Crystal & Symmetry & Case & Functional & Remark & Result & experiment \\
\hline
LaCo$_2$P$_2$ & P4/nmm, No. 129 & - & PBEsol & - & heat of formation -1.1 eV per atom & - \\
Zr$_2$Pt$_2$Ga & C2/c, No. 15 & (100) facet, 4.4-Å-thick slab & r2SCAN+SOC & doubtful: it includes the strain energy of another functional's geometry & surface energy 1.8 J/m2 & - \\
Cs$_2$CaCd$_2$O$_4$ & C2/m, No. 12 & As at the O position (6-fold site), 1 out of 12 & HSE06 & - & theoretical width of the largest electronic gap close to E$_F$ 1.193 eV; theoretical energy gap between occupied and unoccupied states 1.193 eV; M$_{tot}$ per cell 1 μ_B; largest atomic spin magnetic moment 0.447 μ_B & - \\
KCO$_2$H & Cmcm, No. 63 & (100) facet, 11.7-Å-thick slab & PBEsol & - & surface energy 0.3 J/m2 & - \\
Mn$_2$Pd$_3$ & I4/mmm, No. 139 & (101) facet, 9.0-Å-thick slab & PBEsol & not the ground state & surface energy 1.9 J/m2 & - \\
CoPt$_2$ & I4/mmm, No. 139 & (100) facet, 4.0-Å-thick slab & r2SCAN & - & magnetization M 1.1 Bohr magnetons per atom & - \\
Pt$_2$CuAl$_3$ & P$\bar{4}$m2, No. 115 & - & PBEsol & - & near-Fermi-level density of states (DOS, window half-width ≈ 0.4 eV) 0.392 states/eV per atom & - \\
Ni$_3$Ga$_2$Al & P$\bar{3}$m1, No. 164 & - & HSE06 & - & near-Fermi-level density of states (DOS, window half-width ≈ 0.4 eV) 0.297 states/eV per atom & - \\
Ta$_5$W$_4$Al & P4/mmm, No. 123 & - & PBEsol & - & elastic tensor component C$_{33}$ 365.7 GPa; elastic tensor component C$_{44}$ 81.64 GPa; ν (Hill average) 0.335; isotropic aggregate V$_P$ 4.599 km s⁻¹; transverse acoustic velocity v$_T$ in polycrystalline form 2.289 km s⁻¹; Debye temperature from elastic constants 300.3 K & - \\
Na$_3$CrO$_4$ & - & (100) surface slab, ≈10-Å-thick layer with the outermost O substituted by Se, indices in the ordered crystal's lattice basis & MS-B86bl & - & ionisation energy 4.8 eV & - \\
V$_4$MoPt$_5$ & P4/mmm, No. 123 & (110) facet, 7.6-Å-thick slab & r2SCAN+SOC & doubtful: it includes the strain energy of another functional's geometry & surface energy 2.8 J/m2 & - \\
Ba$_3$Ru$_2$BiO$_9$ & P$\bar{3}$m1, No. 164 & - & PBEsol+DMFT & - & long-time d-shell moment in the paramagnet (maximum over sites) 1.681 μ_B; largest instantaneous d-electron local moment 2.204 μ_B & - \\
Cs$_2$TaCl$_6$ & P$\bar{3}$m1, No. 164 & - & PET-OMat-S (machine-learned potential) & - & elastic tensor component C$_{44}$ 1.56 GPa; ν (Hill average) 0.321; isotropic aggregate V$_P$ 1.942 km s⁻¹; transverse acoustic velocity v$_T$ in polycrystalline form 0.996 km s⁻¹; Debye temperature from elastic constants 103.7 K & - \\
AgBi3O4Br2 & Amm2 & - & r2SCAN & - & lattice parameter a 5.549 Å; b lattice parameter 5.565 Å; c-axis length 12.65 Å & - \\
CdMn$_2$Br$_6$ & P$\bar{3}$1m, No. 162 & two-dimensional crystal, 2 ML & rVV10 & - & theoretical band gap 1.6 eV & - \\
Hf$_2$MoRu & P4/mmm, No. 123 & neutral interstitial B atom, simulation box of 32 atoms & r2SCAN & - & maximum host-atom displacement Δr$_{max}$ 0.467 Å & - \\
stannite copper cadmium germanium selenide & I$\bar{4}$2m, No. 121 & N at the Se position, 1 out of 16 & r2SCAN & - & lattice parameter a 5.688 Å; c-axis length 10.99 Å; mean dopant–neighbour distance over the 4 closest atoms 1.984 Å; volume change per atom -3.772 % & - \\
HfFePtAl & F$\bar{4}$3m, No. 216 & Ga at the Al position, 1 out of 8 & vdW-DF2 & - & near-Fermi-level density of states (DOS, window half-width ≈ 0.4 eV) 0.463 states/eV per atom; electron spin polarization in an energy window around E$_F$ 57.21 %; M$_{tot}$ per cell 7.944 μ_B; largest atomic spin magnetic moment 1.088 μ_B & - \\
M'-type yttrium tantalate & - & Rh at the Ta position, 1 out of 4 & B3LYP & doubtful & theoretical width of the largest electronic gap close to E$_F$ 1.960 eV & YTaO4 (P2/c): optical gap 5.1 eV (at an unstated temperature, from absorption and luminescence, on a powder) \\
La$_2$AsSe & P4/mmm, No. 123 & (110) facet, 9.1-Å-thick slab & HISS & doubtful: it includes the strain energy of another functional's geometry & surface energy 0.6 J/m2 & - \\
rocksalt niobium carbide & Fm$\bar{3}$m, No. 225 & Cd at the Nb position, 1 out of 16 & PBEsol & - & substitution energy E$_{sub}$ 6.0 eV & - \\
Ag2HgGeSSe3 & Cm & (010) surface, 12.4 Å film & HSE06 & - & surface energy 0.3 J/m2 & - \\
KNaTeBr$_6$ & P312, No. 149 & (11$\bar{2}$0) facet, 3.7-Å-thick slab & r2SCAN & - & WF 6.4 eV & - \\
GeSc$_2$Te$_4$ & R3m, No. 160 & - & rev-vdW-DF2 & - & near-Fermi-level density of states (DOS, window half-width ≈ 0.4 eV) 0.238 states/eV per atom & - \\